Calculated properties

When ordered InGa0.5Al0.5O3 (space group P-6m2) (at p = 9 GPa) is calculated with SevenNet-l3i5 (machine-learned potential) (remark: without LO-TO splitting), the highest optical phonon frequency at Γ is 719 1/cm. When Ge5Si9 (space group R3m) is calculated with MACE-MPA-0 (machine-learned potential) (remark: without LO-TO splitting), the highest optical phonon frequency at Γ is 409 1/cm. When ordered In0.75Al0.25P0.25As0.75 (space group P3m1) is calculated with PBEsol (remark: without LO-TO splitting), the highest optical phonon frequency at Γ is 410 1/cm. We ran SevenNet-l3i5+D3(BJ) (machine-learned potential) on La2Sc2N3F3 (space group Pm) (remark: without LO-TO splitting) and found that its highest optical phonon frequency at Γ is 663 1/cm. We ran SevenNet-0 (machine-learned potential) on Pb2SnTiO6 (space group Pmm2) (remark: without LO-TO splitting) and found that its highest optical phonon frequency at Γ is 682 1/cm. When ordered ZnSe0.5Te0.5 (space group P3m1) is calculated with PBE (remark: without LO-TO splitting), the highest optical phonon frequency at Γ is 199 1/cm. When BaSc2ZrO6 (space group R32) is calculated with MACE-MPA-0 (machine-learned potential) (remark: without LO-TO splitting), the highest optical phonon frequency at Γ is 704 1/cm. We ran r2SCAN on zinc-blende gallium(III) nitride (space group F-43m) (remark: without LO-TO splitting) and found that its highest optical phonon frequency at Γ is 546 1/cm. When GaN (F-43m) is measured, the highest zone-centre phonon is 552 cm⁻¹. We ran PBEsol on AlB2-type zirconium diboride (remark: without LO-TO splitting) and found that its highest optical phonon frequency at Γ is 790 1/cm. When trigonal Te (space group P3121) (+3% uniaxial strain along [1-100]) is calculated with SevenNet-l3i5+D3(BJ) (machine-learned potential) (remark: without LO-TO splitting), the highest optical phonon frequency at Γ is 103 1/cm. Experimentally, unstrained Te (P3121) has a highest zone-centre phonon of 141.2 cm⁻¹ (powder, Raman). When MgAl2 (space group Fd-3m) ((001) biaxial strain, ε = -0.75%) is calculated with MEAM (force field) (remark: without LO-TO splitting), the highest optical phonon frequency at Γ is 418 1/cm. We ran BLYP on a sheet of VSSe (remark: without LO-TO splitting) and found that its highest optical phonon frequency at Γ is 374 1/cm. We ran PBEsol on BaTe2 (barium ditelluride) (space group I4/mcm) (remark: without LO-TO splitting) and found that its highest optical phonon frequency at Γ is 173 1/cm. When zinc-blende ZnSe (space group F-43m) is calculated with Stillinger-Weber (force field) (remark: without LO-TO splitting), the highest optical phonon frequency at Γ is 338 1/cm. Experiment gives it a highest zone-centre phonon of 205 cm⁻¹ (zinc blende, powder, 300 K, Raman scattering). When ordered Ga0.6In0.4P (space group R3m) is calculated with GFN1-xTB (tight binding) (remark: without LO-TO splitting), the highest optical phonon frequency at Γ is 372 1/cm. We ran SevenNet-0 (machine-learned potential) on LiSnO3 (space group P4mm) (remark: without LO-TO splitting) and found that its highest optical phonon frequency at Γ is 654 1/cm. When Cd2SSe (space group P63mc) is calculated with PBEsol (remark: without LO-TO splitting), the highest optical phonon frequency at Γ is 287 1/cm. When Rb2PtC2 (space group P-3m1) (fixed K2PtC2 cell) is calculated with PBE (remark: without LO-TO splitting), the highest optical phonon frequency at Γ is 1809 1/cm. When unstrained Rb2PtC2 (P-3m1) is measured, the highest zone-centre phonon is 1833 cm⁻¹ (powder, Raman). We ran PBEsol on MgZnO2 (space group R3m) (remark: without LO-TO splitting) and found that its highest optical phonon frequency at Γ is 542 1/cm. When Zr2I3Br3 (space group Pm) is calculated with PBE+D3(BJ) (remark: without LO-TO splitting), the highest optical phonon frequency at Γ is 237 1/cm. We ran PBEsol on CuZnS2 (space group P3m1) ((0001) biaxial strain, ε = +2%) (remark: without LO-TO splitting) and found that its highest optical phonon frequency at Γ is 322 1/cm. We ran PBEsol on BeZnSeTe (space group P3m1) (remark: without LO-TO splitting) and found that its highest optical phonon frequency at Γ is 460 1/cm. When ordered Ge0.75Sn0.25 (space group P-3m1) is calculated with GFN1-xTB (tight binding) (remark: without LO-TO splitting), the highest optical phonon frequency at Γ is 236 1/cm. When ZnSiN2 (space group P-6m2) is calculated with SevenNet-0 (machine-learned potential) (remark: without LO-TO splitting), the highest optical phonon frequency at Γ is 612 1/cm. We ran PET-OMat-S (machine-learned potential) on AuCo2BiO4 (space group C2/m) (remark: without LO-TO splitting) and found that its highest optical phonon frequency at Γ is 586 1/cm. We ran PBEsol on TlGaPAs (space group Pmm2) (remark: without LO-TO splitting) and found that its highest optical phonon frequency at Γ is 311 1/cm. When ordered AlAs0.75Sb0.25 (space group Cm) is calculated with PBEsol (remark: without LO-TO splitting), the highest optical phonon frequency at Γ is 365 1/cm. We ran PET-MAD-S 1.6 (machine-learned potential) on GaHfN2F (space group P-6m2) (remark: without LO-TO splitting) and found that its highest optical phonon frequency at Γ is 859 1/cm. When titania-II (space group Pbcn) is calculated with SevenNet-l3i5+D3(BJ) (machine-learned potential) (remark: without LO-TO splitting), the highest optical phonon frequency at Γ is 790 1/cm. In the lab, TiO2 (rutile, P42/mnm) shows a highest zone-centre phonon of 826 cm⁻¹ (Raman). We ran r2SCAN on ordered Na0.8Li0.2Br (space group I4/mmm) (remark: without LO-TO splitting) and found that its highest optical phonon frequency at Γ is 241 1/cm. When AlCoPtNi (space group Pmm2) is calculated with PET-OMat-S (machine-learned potential) (remark: without LO-TO splitting), the highest optical phonon frequency at Γ is 293 1/cm. When Li2SrSnS4 (space group I-42m) (at p = 1 GPa) is calculated with r2SCAN (remark: without LO-TO splitting), the highest optical phonon frequency at Γ is 375 1/cm.